ordered Ge0.5Si2.5N4 (I-4, #82), neutral point defect V_N (next to 1 Ge and 2 Si), 28-site supercell, all Δμ = 0 relative to the elemental phases; DFT (PBE) (remark: doubtful: it includes the strain energy of another functional's geometry); E_form: 3.7 eV
GaAl5N6, (10-10) film, about 9 Å thick ({11-20} on the underlying hexagonal axes), with In for the outermost Al; DFT (PBEsol); conduction band minimum below the vacuum level: 4.0 eV
GaAlAs2 (P1), neutral Ga vacancy (site 2 of 2), 36-atom cell, from the pure elements; PET-OMat-S+D3(BJ) (machine-learned potential); E_form: 3.4 eV
CsCuO (Cmcm, #63), point defect F_O, 25% F doping; DFT (PBEsol); calculated largest gap near EF: 0.705 eV; calculated highest occupied to lowest unoccupied eigenvalue gap: 0.000 eV
pyrochroite H2MnO2, isolated sheet, number of layers: 2; hybrid DFT (HSE06) (remark: not the ground state); magnetic moment: 1.0 μ_B/atom
NiFe(110) surface (P4mm, #99), 5.3 Å thick film; EAM (force field); surface energy γ: 1.7 J/m^2
half-Heusler ScAuSn(110) surface, 4.5 Å thick film; DFT (PBEsol); conduction band minimum below the vacuum level: 3.8 eV
Cs3BrI2 (Cmmm, #65); PBE+D3(BJ) (remark: doubtful: it includes the strain energy of another functional's geometry); E_f: -2.1 eV atom⁻¹
CdI2-type GeI2 (P-3m1, #164), isolated sheet, number of layers: 2; rev-vdW-DF2; E_vac − E_VBM: 6.0 eV
quartz (SiO2) (P3221, #154), (0001) face, 5.5 Å thick film; HSE06@PBE; conduction band minimum below the vacuum level: 4.2 eV; vs measured: SiO2 (phase not stated): electron affinity 0.9 eV
ordered Zr0.5Ti0.5O2 (Pmc21, #26), point defect Cl_O (next to 2 Zr), substituted fraction x = 1/16; DFT (PBE); unit cell dimension a: 3.947 Å; cell length b: 9.308 Å; lattice parameter c: 6.166 Å; average distance from the impurity site to the 2 nearest atoms: 2.576 Å; relative change in volume per atom: -0.680 %
ordered Ge1.5Sn1.5N4 (Pm, #6); DFT (PBE) (remark: doubtful); hole effective mass (harmonic mean over directions): 1.603 mₑ
ZrSSe (P-3m1, #164), isolated sheet, number of layers: 3; PBE+D3(BJ) (remark: doubtful); conduction band minimum below the vacuum level: 5.7 eV
Ti2AlC MAX phase; DFT (PBEsol); E_f: -0.8 eV atom⁻¹
AlB2-type ZrB2 (P6/mmm, #191); PET-OMat-S (machine-learned potential); atomic volume: 10 Å^3/atom; vs measured: volume 10.18 Å³/atom (diffraction)
BaSrCuO2Br (R3m, #160); DFT-LDA; unit cell dimension a: 4.084 Å; lattice parameter c: 28.22 Å
nevskite (BiSe) (P-3m1), neutral Bi vacancy (site 3 of 3), 36-atom cell; DFT-LDA; calculated highest occupied to lowest unoccupied eigenvalue gap: 0.000 eV
ordered BiBr0.5Cl2.5, isolated sheet; LAK (remark: doubtful); E_vac − E_VBM: 8.1 eV
CaMgSi(001) surface (Pnma, #62), 12.4 Å thick film; hybrid DFT (HSE06) (remark: doubtful: the step to a band edge, which was taken from another method's bands, may not hold here); conduction band minimum below the vacuum level: 2.3 eV
Ti2CSn MAX phase, point defect Sb_Sn, ε_biaxial = +1.6%, strain plane (0001) in the ordered-cell basis, doping level 1/8; r2SCAN+D3(BJ)+SOC; density of states N(E) averaged over approximately EF ± 0.4 eV: 0.480 states/eV per atom
Ti3Nb2N5 (C2/m, #12), point defect O_N (site 3 of 3), substituted fraction x = 1/15; vdW-DF-cx; density of states N(E) averaged over approximately EF ± 0.4 eV: 0.415 states/eV per atom
3R-MoSe2 (R3m, #160), isolated sheet, number of layers: 2; TPSS (remark: doubtful); E_vac − E_VBM: 5.1 eV
ordered SiTe0.5S1.5 (C2, #5), neutral point defect V_S (site 1 of 2), 36-site supercell, all Δμ = 0 relative to the elemental phases; PET-OMAD-S+D3(BJ) (machine-learned potential) (remark: doubtful: it relaxed to a cell whose proportions differ from the given one's by over 8%); E_form: 2.3 eV
Al4TaNb3O16 (Immm); DFT-LDA; calculated largest gap near EF: 1.419 eV; calculated highest occupied to lowest unoccupied eigenvalue gap: 1.419 eV
RuNiAl2 (P4/mmm), (110) surface, 10.5 Å film; DFT (PBE) (remark: doubtful: it includes the strain energy of another functional's geometry); surface energy γ: 1.9 J/m^2
La3GaBr3 (Pm-3m); DFT (PBE); atomic volume: 33 Å^3/atom; vs measured: volume 32.03 Å³/atom (diffraction)
ordered Ge0.125Si0.875 (P3m1, #156), neutral point defect V_Si (site 3 of 7), cell size N_atoms = 32; DFT (r2SCAN); calculated largest gap near EF: 0.714 eV; calculated highest occupied to lowest unoccupied eigenvalue gap: 0.714 eV
CdHg2S3 (P3m1, #156), point defect Li_Cd, substituted fraction x = 1/4; hybrid DFT (HSE06); calculated largest gap near EF: 0.933 eV; calculated highest occupied to lowest unoccupied eigenvalue gap: 0.000 eV
CdHg5S5Se (P3m1, #156); DFT (PBEsol); unit cell dimension a: 4.188 Å; lattice parameter c: 20.53 Å
SnGe5S3Se3, isolated sheet; hybrid DFT (HSE06) (remark: doubtful: the k-points may have missed a band edge, or a crossing of bands); calculated electronic band gap: 1.6 eV
GaAlInN3(11-20) surface (P3m1, #156), 9.1 Å thick film; DFT (PBEsol); mean nearest-neighbour distance: 1.934 Å; z_max − z_min of the slab's atomic positions: 8.439 Å; shortest interatomic distance: 1.865 Å
L12 Ni3In(111) surface, 4.3 Å thick film; DFT (PBE); surface energy γ: 1.3 J/m^2